Computed values

PbSnSSe in #25, bismuth dopant on a selenium site, 1 in every 8 substituted by PBE => a 4.277 angstrom, lattice parameter b 6.005 angstrom, c-axis lattice parameter 4.484 angstrom, average distance from the dopant site to its 6 nearest neighbors 3.146 angstrom, ΔV/V (per-atom volumes) 1.882 %
Hf2Ti5N7 in #2, bismuth dopant on a titanium site (site 3 of 3), 1 in every 10 substituted by PBEsol => a 3.108 angstrom, lattice parameter b 6.911 angstrom, c-axis lattice parameter 7.562 angstrom, average distance from the dopant site to its 6 nearest neighbors 2.337 angstrom, ΔV/V (per-atom volumes) 4.832 %
Sn2PtS3Se3, atomically thin sheet by PBE => a 3.738 angstrom, lattice parameter b 19.32 angstrom, height difference Δz between the highest and lowest atoms 3.233 angstrom
Mg2SnSiN4 in #40 by PBEsol => a 6.664 angstrom, lattice parameter b 6.683 angstrom, c-axis lattice parameter 8.788 angstrom
Cr3Si-type Mo3Al by PBE => a 4.966 angstrom; vs lab value: a = 4.95 Å (A15)
ZrSi3O8 in #5, nitrogen dopant on an oxygen site (site 2 of 4), 1 in every 16 substituted by PBEsol (remark: doubtful) => a 7.568 angstrom
TiO2 in #180 by r2SCAN => a 5.720 angstrom, c-axis lattice parameter 6.286 angstrom
cuprite (Cu2O), zinc dopant on a copper site, 1 in every 32 substituted by r2SCAN => a 4.260 angstrom, average distance from the dopant site to its 2 nearest neighbors 1.922 angstrom, ΔV/V (per-atom volumes) 0.810 %
SnSi2 in #74 by PBE => a 4.069 angstrom, lattice parameter b 12.44 angstrom, c-axis lattice parameter 5.874 angstrom, density 3.906 g cm⁻³, mean NN distance 2.452 angstrom, shortest distance between non-H atoms 2.369 angstrom
Mg2SnPCl3 in P4/mmm by LDA => a 5.346 angstrom, c-axis lattice parameter 5.380 angstrom
fct CoPt by PBEsol => a 2.658 angstrom, c-axis lattice parameter 3.657 angstrom, density 16.33 g cm⁻³, mean NN distance 2.622 angstrom, shortest interatomic contact 2.622 angstrom; vs lab value: a = 2.691, c = 3.684 Å (diffraction); CoPt (phase not stated): density = 15.7 g/cm³ (X-ray density)
MnBiSbTe4 in #160 by PBE+D3(BJ) => a 4.243 angstrom, c-axis lattice parameter 40.10 angstrom, density 7.141 g cm⁻³, mean NN distance 2.951 angstrom, mean layer spacing 13.37 angstrom
Pt2Ni3Cu in #10 by LDA => a 4.361 angstrom, lattice parameter b 2.621 angstrom, c-axis lattice parameter 6.255 angstrom, density 14.64 g cm⁻³, mean NN distance 2.512 angstrom, conventional unit cell angle β 92.79 degrees
1T-PdTe2, with -1% equibiaxial strain applied parallel to (0001) by PBEsol => a 3.998 angstrom, c-axis lattice parameter 5.135 angstrom; vs lab value: unstrained PdTe2 (CdI2 type (C6), P-3m1): a = 4.03, c = 5.12 Å
LiSrSbS3 in #14, cobalt dopant on a lithium site, 1 in every 4 substituted by PBE => a 5.999 angstrom, lattice parameter b 12.38 angstrom, c-axis lattice parameter 7.937 angstrom, average distance from the dopant site to its 4 nearest neighbors 2.349 angstrom, ΔV/V (per-atom volumes) -1.798 %
Bi3SbSe3Te3, atomically thin sheet by PBE => a 4.269 angstrom, lattice parameter b 7.375 angstrom, height difference Δz between the highest and lowest atoms 7.671 angstrom
A15 Nb3Al in Pm-3n, Hf substituting for Nb, 1 in 24 by r2SCAN => a 5.192 angstrom, average distance from the dopant site to its 14 nearest neighbors 3.045 angstrom, ΔV/V (per-atom volumes) 0.811 %
Na2MgC2O6 in R-3 by PBE => a 4.993 angstrom, c-axis lattice parameter 16.61 angstrom, density 2.644 g cm⁻³, mean NN distance 1.564 angstrom, avg. distance from Na to its 6 NNs 2.497 angstrom; vs lab value: a = 4.939, c = 16.382 Å (single crystal, synchrotron single-crystal XRD), density = 2.733 g/cm³ (eitelite, calculated from X-ray cell)
In in #229, silver at a substitutional site, 1 in every 32 substituted by r2SCAN => a 3.747 angstrom, average distance from the dopant site to its 8 nearest neighbors 3.046 angstrom, ΔV/V (per-atom volumes) -1.194 %
4H hexagonal Ag by r2SCAN => a 2.907 angstrom, c-axis lattice parameter 9.482 angstrom; vs lab value: a = 2.886, c = 10 Å (diffraction)
AsSb3STe2Se3 in Cm, Ti substituting for Sb (next to 2 S, 2 Se and 1 Te), 1 in 9 by PBEsol => a 14.22 angstrom, lattice parameter b 3.913 angstrom, c-axis lattice parameter 9.597 angstrom, average distance from the dopant site to its 5 nearest neighbors 2.649 angstrom, ΔV/V (per-atom volumes) -2.869 %
ordered Ga0.875Al0.125N in #8, carbon dopant on a nitrogen site (site 2 of 8), 12.5% C-doped by PBEsol => a 21.62 angstrom, lattice parameter b 3.156 angstrom, c-axis lattice parameter 5.525 angstrom, average distance from the dopant site to its 4 nearest neighbors 1.983 angstrom, ΔV/V (per-atom volumes) 1.262 %
fcc La in Fm-3m, Y substituting for La, 1 in 27 by r2SCAN (remark: doubtful: the cells may differ in a second way, such as a distortion that only some of them made, so their differences needn't come from the stated change) => a 5.280 angstrom, average distance from the dopant site to its 12 nearest neighbors 3.790 angstrom, ΔV/V (per-atom volumes) 0.295 %
cinnabar CdTe by PBEsol => a 4.519 angstrom, c-axis lattice parameter 10.28 angstrom